Task: estimate the optB88-vdW result for CaSn3Se4 (space group Pm-3m, No. 221) (remark: doubtful).
Answer: ΔE_mix vs. Fm-3m SnSe and Fm-3m CaSe 2.610 meV atom⁻¹

Q: What does PBEsol give for Ba2MgCd3Ge4 (space group C222, No. 21) ((001) plane strained biaxially by +1%) (remark: doubtful)?
A: The electronic density of states near the Fermi level (within about 0.2 eV) is 0.408 states/eV per atom.

Q: What does PET-OMAD-S (machine-learned potential) give for Ca2BN2Cl (space group R-3m, No. 166)?
A: The E_form is -1.60 eV atom⁻¹.

Q: What does HSE06 give for Pd ((111) plane strained biaxially by -0.75%)?
A: The electronic density of states near the Fermi level (within about 0.2 eV) is 1.478 states/eV per atom and the mean Fermi velocity ⟨vF⟩ is 3.800 10⁵ m/s.

Task: estimate the bond-order (force field) result for zinc-blende CdSe ((110)-plane biaxial strain: -3%, cell clamped out of plane).
Answer: lowest optical phonon frequency at Γ (imaginary shown as negative) 245.9 cm-1

Q: What does PBEsol give for Cd2ZnO3 (space group Cc, No. 9)?
A: The E_form is -1.15 eV atom⁻¹.

Q: What does HSE06 give for NaLi2AgSr2S4 (space group Cm)?
A: The theoretical bandgap energy is 3.35 eV.

Q: What does HSE06 give for CdGa4P4Se (space group R3m, No. 160) (-1% uniaxial strain parallel to [0001])?
A: The theoretical bandgap energy is 2.13 eV.

Q: What does r2SCAN give for Mo3B4 (space group Immm, No. 71)?
A: The density is 8.178 g cm⁻³, the average nearest-neighbor distance ⟨dNN⟩ is 2.025 Å, the unit cell dimension a is 3.072 Å, the b is 3.150 Å, the unit-cell parameter c is 13.89 Å and the d_avg (Mo site to first-shell neighbours) is 2.360 Å.

Q: What does HISS give for BiFeB2O6 (space group R-3) (remark: not the ground state)?
A: The theoretical bandgap energy is 3.76 eV.

Task: estimate the PET-OMAD-S (machine-learned potential) result for Zr5Nb3 (space group P4/mmm, No. 123).
Answer: G_VRH 10.10 GPa, E_VRH 29.20 GPa, stiffness matrix element C11 107.9 GPa, stiffness matrix element C12 97.51 GPa, stiffness matrix element C13 81.60 GPa and stiffness matrix element C33 92.04 GPa

Q: What does PET-MAD-S 1.6 (machine-learned potential) give for In2AlP2Sb (space group P-3m1, No. 164)?
A: The G_VRH is 25.01 GPa, the E_VRH is 67.10 GPa, the stiffness matrix element C11 is 117.2 GPa, the stiffness matrix element C12 is 56.70 GPa, the stiffness matrix element C13 is 51.05 GPa and the stiffness matrix element C33 is 90.53 GPa.

Task: estimate the r2SCAN result for Cd8Al (space group I4/mmm, No. 139).
Answer: density 8.050 g cm⁻³, average nearest-neighbor distance ⟨dNN⟩ 3.076 Å, unit cell dimension a 9.337 Å, unit-cell parameter c 4.383 Å and avg. NN distance at the Cd site (12 neighbors) 3.111 Å

Task: estimate the r2SCAN result for InGaBi2 (space group P3m1, No. 156).
Answer: E_form -0.02 eV atom⁻¹

Task: estimate the HSE06 result for HfRuRhGa (space group F-43m, No. 216).
Answer: electronic density of states near the Fermi level (within about 0.2 eV) 0.049 states/eV per atom

Q: What does GW (G0W0@r2SCAN) give for YZr2NbO8 (space group I-4, No. 82)?
A: The theoretical bandgap energy is 5.19 eV.

Q: What does r2SCAN give for LaNi2BiC (space group Cmcm, No. 63)?
A: The electronic density of states near the Fermi level (within about 0.2 eV) is 0.692 states/eV per atom.

Q: What does HSE06 give for Ba2AlTaO6 (space group Fm-3m, No. 225)?
A: The theoretical bandgap energy is 5.19 eV.

Task: estimate the HSE06 result for TaNb2Cr2Mo (space group Cmmm, No. 65) ((010) plane strained biaxially by +1.2%).
Answer: theoretical bandgap energy 0.00 eV

Q: What does PET-OMat-S (machine-learned potential) give for Cd2SnSiAsSb3 (space group P1, No. 1)?
A: The E_form is 0.00 eV atom⁻¹.

Task: estimate the PBEsol result for InGaAlN3 (space group Cm).
Answer: bulk modulus 173 GPa

Task: estimate the PBEsol result for Ca2AsI (space group R-3m, No. 166).
Answer: average volume per atom 29.8 A^3/atom
In the lab, it shows a volume of 31.10 Å³/atom (diffraction).

Q: What does PBEsol+D3(BJ) give for Cs3RbSr2Ca2As4 (space group Fmm2, No. 42) (remark: doubtful: it includes the strain energy of another functional's geometry)?
A: The E_form is -0.84 eV atom⁻¹.

Q: What does PBEsol give for ZnCdSn2P3As (space group P1, No. 1) ((001) plane strained biaxially by +2%)?
A: The average volume per atom is 24.7 A^3/atom.

Q: What does HSE06 give for Cd3S2Te (space group Imm2)?
A: The theoretical bandgap energy is 1.38 eV.

Q: What does PBEsol give for Sr2La2Ag2SeS5 (space group Cm)?
A: The transverse elastic wave velocity in the polycrystal is 2.204 km/s and the Debye temperature ΘD from the average sound velocity is 252.1 K.

Q: What does SevenNet-0 (machine-learned potential) give for Ag2Pd3Zn (space group P4/mmm)?
A: The E_form is -0.26 eV atom⁻¹.

Task: estimate the LDA result for Ni2AuAg (space group Fm-3m).
Answer: electronic density of states near the Fermi level (within about 0.2 eV) 1.425 states/eV per atom, mean Fermi velocity ⟨vF⟩ 1.873 10⁵ m/s, spin polarization near EF -22.25 %, G_VRH 46.89 GPa, E_VRH 130.4 GPa and stiffness matrix element C11 211.2 GPa

Q: What does PBEsol give for Ag2CaSnS4 (space group I-42m)?
A: The E_form is -0.69 eV atom⁻¹.

Task: estimate the PET-OMAD-S (machine-learned potential) result for Os2B3 (space group P6_3/mmc, No. 194).
Answer: G_VRH 191.6 GPa, E_VRH 481.5 GPa, stiffness matrix element C11 505.9 GPa, stiffness matrix element C12 174.6 GPa, stiffness matrix element C13 227.2 GPa and stiffness matrix element C33 779.7 GPa

Task: estimate the HSE06 result for Rb4H4TeSSe2 (space group Cm, No. 8).
Answer: effective mass of electrons 0.36 mₑ

Q: What does TM give for CsAlSeS (space group Ama2) (+1% uniaxial strain along [001])?
A: The ΔE vs. the undeformed cell is 0.092 meV atom⁻¹ and the applied uniaxial stress (σ > 0 for tension) is 0.103 GPa.